{"compound": "B₄P₂AsSb", "space_group": "No. 156", "method": "hybrid DFT (HSE06)", "calculated direct gap Eg,dir [eV]": 2.106, "hole effective mass (harmonic mean over directions) [mₑ]": 0.314}
{"compound": "hexagonal perovskite barium nickelate", "system": "-3% uniaxial strain along [0001], other dimensions held", "method": "DFT (r2SCAN)", "calculated direct gap Eg,dir [eV]": 1.691}
{"compound": "double perovskite strontium aluminum tantalate", "method": "hybrid DFT (HSE06)", "calculated direct gap Eg,dir [eV]": 5.212}
{"compound": "GeN3Cl", "space_group": "P21/m", "method": "hybrid DFT (HSE06)", "calculated direct gap Eg,dir [eV]": 4.016}
{"compound": "SrCO₃ (strontium carbonate)", "space_group": "No. 160", "system": "-2.25% biaxial strain in the (11-20) plane, other dimensions held", "method": "DD-r2SCANH", "calculated direct gap Eg,dir [eV]": 8.616}
{"compound": "Fr₂AgGaF₆", "space_group": "No. 225", "system": "-0.75% biaxial strain in the (111) plane", "method": "hybrid DFT (HSE06)", "calculated direct gap Eg,dir [eV]": 4.832, "E_strained − E_unstrained [meV/atom]": 0.439, "⟨σ∥⟩ (tension positive) [GPa]": -0.515}
{"compound": "tetragonal barium peroxide", "space_group": "No. 139", "system": "-4.5% biaxial strain in the (110) plane", "method": "HSEsol", "calculated direct gap Eg,dir [eV]": 3.559}
{"compound": "Ga₄AlP₅", "space_group": "No. 160", "method": "DFT (r2SCAN)", "calculated direct gap Eg,dir [eV]": 2.182}
{"compound": "Ca₃Ga₂O₆", "space_group": "No. 139", "system": "at 9 GPa", "method": "hybrid DFT (HSE06)", "calculated direct gap Eg,dir [eV]": 4.513}
{"compound": "In₄BAs₂PSb₂", "space_group": "No. 8", "system": "-1.6% biaxial strain in the (001) plane", "method": "hybrid DFT (HSE06)", "calculated direct gap Eg,dir [eV]": 0.408, "E_strained − E_unstrained [meV/atom]": 4.880, "⟨σ∥⟩ (tension positive) [GPa]": -1.862}
{"compound": "Na₂Tl₃Br₅", "space_group": "No. 12", "method": "hybrid DFT (HSE06)", "calculated direct gap Eg,dir [eV]": 3.576}
{"compound": "BaSrZrS₄", "space_group": "No. 11", "method": "DFT (r2SCAN)", "calculated direct gap Eg,dir [eV]": 2.754}
{"compound": "Y₂S₂Se", "space_group": "No. 71", "system": "on the lattice of Sc2S2Se", "method": "DFT-PBEsol", "calculated direct gap Eg,dir [eV]": 1.615}
{"compound": "ScGaAl₂N₄", "space_group": "No. 6", "system": "at 16 GPa", "method": "hybrid DFT (HSE06)", "calculated direct gap Eg,dir [eV]": 4.770}
{"compound": "PbSc2SnO6", "space_group": "R3", "method": "hybrid DFT (HSE06)", "calculated direct gap Eg,dir [eV]": 3.588}
{"compound": "Rb2TeS2", "space_group": "Cmc21", "method": "hybrid DFT (HSE06)", "calculated direct gap Eg,dir [eV]": 1.990}
{"compound": "cubic BAs", "space_group": "F-43m", "system": "+3% uniaxial strain along [001], other dimensions held", "method": "hybrid DFT (HSE06)", "calculated direct gap Eg,dir [eV]": 3.916, "E_strained − E_unstrained [meV/atom]": 11.02, "σ_uniaxial (tensile > 0) [GPa]": 8.562, "lab value": "unstrained BAs (zinc blende, F-43m): smallest direct gap 4.12 eV (300 K, spectroscopic ellipsometry)"}
{"compound": "FrInTe₂", "space_group": "No. 194", "method": "hybrid DFT (HSE06)", "calculated direct gap Eg,dir [eV]": 1.234, "hole effective mass (harmonic mean over directions) [mₑ]": 0.583}
{"compound": "Zn2ZrO4", "space_group": "Imma", "method": "DFT (LDA)", "calculated direct gap Eg,dir [eV]": 2.650}
{"compound": "zinc-blende SiGe", "system": "at 4.5 GPa", "method": "GLLB-SC", "calculated direct gap Eg,dir [eV]": 2.746}
{"compound": "K₂ZnCdSTe₂", "space_group": "No. 8", "method": "DD-r2SCANH", "calculated direct gap Eg,dir [eV]": 3.175}
{"compound": "BaSr₃Sn₄O₁₂", "space_group": "No. 123", "method": "GW (G0W0 from r2SCAN)", "calculated direct gap Eg,dir [eV]": 4.045}
{"compound": "Zn2GeO4", "space_group": "Cmmm", "method": "hybrid DFT (HSE06)", "calculated direct gap Eg,dir [eV]": 3.056, "lab value": "Zn2GeO4 (R-3): band gap 4.68 eV"}
{"compound": "NaZnSeH", "space_group": "No. 166", "system": "-1.5% biaxial strain in the (11-20) plane", "method": "hybrid DFT (HSE06)", "calculated direct gap Eg,dir [eV]": 3.298}
{"compound": "Ga₂BP₃", "space_group": "No. 36", "system": "-0.75% uniaxial strain along [010]", "method": "DFT (LDA)", "calculated direct gap Eg,dir [eV]": 1.400}
{"compound": "Cs₂Mg₂Si₂O₇", "space_group": "No. 162", "method": "evGW@r2SCAN", "calculated direct gap Eg,dir [eV]": 7.816}
{"compound": "GeBiTe₃", "space_group": "No. 148", "method": "rMS-RPBEl", "calculated direct gap Eg,dir [eV]": 0.185}
{"compound": "B₂NP", "space_group": "No. 115", "system": "at 4 GPa", "method": "LDA (VWN)", "calculated direct gap Eg,dir [eV]": 0.443}
{"compound": "ScInAlN₃", "space_group": "No. 156", "system": "-2.25% uniaxial strain along [1-100], other dimensions held", "method": "hybrid DFT (HSE06)", "calculated direct gap Eg,dir [eV]": 3.366}
{"compound": "NaK2F3", "space_group": "I4/mmm", "method": "hybrid DFT (HSE06)", "calculated direct gap Eg,dir [eV]": 8.027}
{"compound": "CaCd₂O₃", "space_group": "No. 164", "method": "hybrid DFT (HSE06)", "calculated direct gap Eg,dir [eV]": 2.079}
{"compound": "ScAl₃N₄", "space_group": "No. 6", "method": "hybrid DFT (HSE06)", "calculated direct gap Eg,dir [eV]": 5.055}